Hf3TiBi2As2 in P3m1 / PET-MAD-S 1.6 (machine-learned potential) / V/N: 22 A^3/atom
Mo2W2S7Te in P3m1 / GFN1-xTB (tight binding) (remark: doubtful: it relaxed to a cell whose proportions differ from the given one's by over 8%) / V/N: 17 A^3/atom
TiSeTe in P2_1/m / r2SCAN+D3(BJ) / V/N: 25 A^3/atom
Rb2SnBrI3 in I4mm / PET-OMat-S (machine-learned potential) / V/N: 51 A^3/atom
PtZn7Cd in Fmm2 / WC / V/N: 14 A^3/atom
Ti2VMoSe8 in Pmm2 / r2SCAN+rVV10 / V/N: 21 A^3/atom
Sr2Pd4ZnGe3 in P-4m2 / SevenNet-0 (machine-learned potential) / V/N: 20 A^3/atom
ICl3 in P-1, at 1.5 GPa / HSE06+D3 / V/N: 29 A^3/atom; vs measured: ICl3 (P-1) at ambient pressure: volume 29.24 Å³/atom (123 K, diffraction)
chalcopyrite AgInSe2 / GGA-PBEsol / V/N: 27 A^3/atom; vs measured: volume 27.00 Å³/atom (diffraction)
AuAlTeSe in P4mm / SevenNet-l3i5 (machine-learned potential) / V/N: 23 A^3/atom
V2MoSe6 in P-1, P-1 order / rVV10 / V/N: 21 A^3/atom
RaNiCl6 in R-3m / r2SCAN+rVV10 / V/N: 24 A^3/atom